First-principles data

## YPt2In (Fm-3m)
DFT-PBEsol results
electronic DOS in a window of about ±0.2 eV centered on the Fermi energy: 0.441 states/eV per atom
average electron speed at the Fermi level: 8.316 10⁵ m/s
Hill-averaged shear modulus G_H: 24.79 GPa
VRH Young's modulus: 70.23 GPa
C11: 155.9 GPa
C12: 131.6 GPa

## SnSTe (C2/m), ε_biax = -1.6% in the (100) plane
DFT (LDA) results
electronic DOS in a window of about ±0.2 eV centered on the Fermi energy: 0.226 states/eV per atom
ΔE vs. the undeformed cell: 4.121 meV per atom
average in-plane normal stress (+ tensile, − compressive): -1.648 GPa

## MoAg2Cu (I4/mmm)
DFT (LDA) results
electronic DOS in a window of about ±0.2 eV centered on the Fermi energy: 0.980 states/eV per atom
average electron speed at the Fermi level: 2.252 10⁵ m/s

## Ti4Cu (I4/mmm)
DFT-PBEsol results
electronic DOS in a window of about ±0.2 eV centered on the Fermi energy: 1.107 states/eV per atom
Hill-averaged shear modulus G_H: 48.89 GPa
VRH Young's modulus: 129.5 GPa
C11: 190.3 GPa
C12: 65.51 GPa
C13: 108.1 GPa

## MgHfAu2Si2 (P-6m2)
r2SCAN+D3(BJ)-ATM results
electronic DOS in a window of about ±0.2 eV centered on the Fermi energy: 0.207 states/eV per atom

## TiGaSb (P4/nmm)
DFT-PBEsol results
electronic DOS in a window of about ±0.2 eV centered on the Fermi energy: 0.845 states/eV per atom
Hill-averaged shear modulus G_H: 54.07 GPa
VRH Young's modulus: 137.3 GPa
C11: 156.6 GPa
C12: 84.24 GPa
C13: 65.86 GPa

## Rh2CdLi3 (Cmmm)
DFT-PBEsol results
electronic DOS in a window of about ±0.2 eV centered on the Fermi energy: 0.436 states/eV per atom

## rock-salt TiC (Fm-3m), +1.5% uniaxial strain along [001], other dimensions held
DFT (r2SCAN) results
electronic DOS in a window of about ±0.2 eV centered on the Fermi energy: 0.128 states/eV per atom
unscreened plasma energy averaged over polarisation directions: 3.800 eV
intraband plasma frequency ω_p (E ∥ ab): 3.800 eV
unscreened plasma frequency along c: 3.801 eV
direction-averaged ρλ: 23.48 10⁻¹⁶ Ω m²
basal-plane resistivity scaling figure of merit (ρ_0λ): 23.38 10⁻¹⁶ Ω m²

## Ge4Si3C (P3m1)
DFT (r2SCAN) results
electronic DOS in a window of about ±0.2 eV centered on the Fermi energy: 0.057 states/eV per atom

## Hf2ZrN (Cmmm)
optB86b-vdW results
electronic DOS in a window of about ±0.2 eV centered on the Fermi energy: 0.459 states/eV per atom
average electron speed at the Fermi level: 3.866 10⁵ m/s

## SrLiZn (P4/nmm), keeping the SrMgZn lattice
DFT (r2SCAN) results
electronic DOS in a window of about ±0.2 eV centered on the Fermi energy: 0.765 states/eV per atom

## SbSO (I4/mmm), -1% uniaxial deformation along [110]
AM05 results
electronic DOS in a window of about ±0.2 eV centered on the Fermi energy: 0.100 states/eV per atom
ΔE vs. the undeformed cell: 0.817 meV per atom
uniaxial stress (+ tensile, − compressive): -1.907 GPa

## 1T-SiTe2 (P-3m1)
DFT (LDA) results
electronic DOS in a window of about ±0.2 eV centered on the Fermi energy: 0.467 states/eV per atom
average electron speed at the Fermi level: 5.756 10⁵ m/s

## dihafnium nitride (Pnnm)
DFT (r2SCAN) results
electronic DOS in a window of about ±0.2 eV centered on the Fermi energy: 0.389 states/eV per atom
unscreened plasma energy averaged over polarisation directions: 4.028 eV
direction-averaged ρλ: 15.62 10⁻¹⁶ Ω m²
total energy with respect to the P-3m1 structure: 8.00 meV per atom

## La2Rh2Sb (Immm)
optB88-vdW results
electronic DOS in a window of about ±0.2 eV centered on the Fermi energy: 0.519 states/eV per atom

## HfZr2VN4 (I4/mmm), on the lattice of HfZr2NbN4
DFT-PBEsol results
electronic DOS in a window of about ±0.2 eV centered on the Fermi energy: 0.446 states/eV per atom
DOS spin polarization near E_F: 24.45 %
maximum atom-resolved spin moment: 1.448 μB

## Ta2NbSi (Ama2), +0.5% biaxial strain in the (010) plane
DFT-PBEsol results
electronic DOS in a window of about ±0.2 eV centered on the Fermi energy: 1.098 states/eV per atom
ΔE vs. the undeformed cell: 0.756 meV per atom
average in-plane normal stress (+ tensile, − compressive): 1.517 GPa

## vanadium aluminium carbide (R3m)
DFT-PBEsol results
electronic DOS in a window of about ±0.2 eV centered on the Fermi energy: 0.529 states/eV per atom
average electron speed at the Fermi level: 3.241 10⁵ m/s
Hill-averaged shear modulus G_H: 139.1 GPa
VRH Young's modulus: 333.0 GPa
C11: 362.2 GPa
C12: 79.14 GPa
measured: V2AlC (P63/mmc): shear modulus = 116 GPa, Young's modulus = 277 GPa (polycrystal, ultrasonic speeds of sound)

## IrCo2Al3 (Cmmm)
WC results
electronic DOS in a window of about ±0.2 eV centered on the Fermi energy: 0.432 states/eV per atom

## Cd4SnSe5 (I4/mmm), +2% uniaxial deformation along [110]
MS1 results
electronic DOS in a window of about ±0.2 eV centered on the Fermi energy: 0.150 states/eV per atom

## Cd4SnS5 (I4/mmm)
DFT (r2SCAN) results
electronic DOS in a window of about ±0.2 eV centered on the Fermi energy: 0.084 states/eV per atom

## Nb2Pd (P4/nmm)
DFT-PBEsol results
electronic DOS in a window of about ±0.2 eV centered on the Fermi energy: 0.825 states/eV per atom
unscreened plasma energy averaged over polarisation directions: 4.909 eV
intraband plasma frequency ω_p (E ∥ ab): 5.273 eV
unscreened plasma frequency along c: 4.083 eV
direction-averaged ρλ: 9.784 10⁻¹⁶ Ω m²
basal-plane resistivity scaling figure of merit (ρ_0λ): 8.439 10⁻¹⁶ Ω m²

## PdNiO2 (R-3m), ε_biax = -1% in the (0001) plane
hybrid DFT (HSE06) results
electronic DOS in a window of about ±0.2 eV centered on the Fermi energy: 0.438 states/eV per atom
average electron speed at the Fermi level: 3.937 10⁵ m/s
ΔE vs. the undeformed cell: 2.250 meV per atom
average in-plane normal stress (+ tensile, − compressive): -3.541 GPa

## Sc2Si3 (Imm2), keeping the Y2Si3 lattice
DFT (LDA) results
electronic DOS in a window of about ±0.2 eV centered on the Fermi energy: 0.430 states/eV per atom